crystal	space group	system	experiment	functional	remark	result
Er4NiAs	P4/mcc	-	-	DFT-PBE	-	volume per atom 24.0 Å³/atom
HGaO₂	P2₁3	-	HGaO2 (Pnma): formation enthalpy -705.1 kJ/mol, or -1.827 eV/atom (powder, from solubility measurements and heat-capacity entropy)	MACE-MPA-0 (machine-learned potential)	-	heat of formation -1.61 eV per atom
TaW2N3	P-6m2	-	-	r2SCAN+rVV10	-	N(E) within ~0.2 eV of E_F 0.401 states/eV per atom
AgLaO₂	R3̄m	at 2.5 GPa	-	HSE06@PBE	doubtful: the step to a band edge, which was taken from another method's bands, may not hold here	computed energy gap 4.32 eV
CoMn	P4/mmm	-	-	DFT-PBE	-	total density of states (TDOS) at E_F 1.010 states/eV per atom; ⟨v_F⟩ 3.852 10⁵ m/s; spin polarization near E_F 40.06 %; largest on-site spin moment 1.034 μ_B
SnZn₂GeO₆	R3	+1.5% biaxial strain in the (10-10) plane, other dimensions held	-	DFT-PBEsol	-	m_e* 0.19 mₑ
ordered AlP₀.₅As₀.₅	P4̄m2	-	-	DFT-PBEsol	-	G_VRH 42.32 GPa; Young's modulus (Voigt–Reuss–Hill average) 107.8 GPa; C11 144.4 GPa; C12 33.82 GPa; C13 60.11 GPa
Pb₂ScSbO₆	Imm2	-	-	RPBE	doubtful: it includes the strain energy of another functional's geometry	heat of formation -1.70 eV per atom